First-principles data

Calculations on PtRhCu6 [P4/mmm] with r2SCAN+rVV10 yield a formation energy per atom of -0.1 eV per atom.
Calculations on Cs2MgPbSe4 [I-42m] with LDA+SOC (remark: without LO-TO splitting) yield a highest Γ-point phonon frequency of 274 cm⁻¹.
With PBEsol+DMFT, we obtain for CaVZnF6 [P312] (+2.4% (0001) biaxial strain) a largest persistent d-electron local moment in the paramagnet of 2.992 μB and an instantaneous d-shell moment (maximum over sites) of 3.020 μB.
Calculations on hcp Mg [P63/mmc] with MS-B86bl yield an average volume per atom of 23 Å^3/atom. In the lab, it shows a volume of 23.24 Å³/atom (diffraction).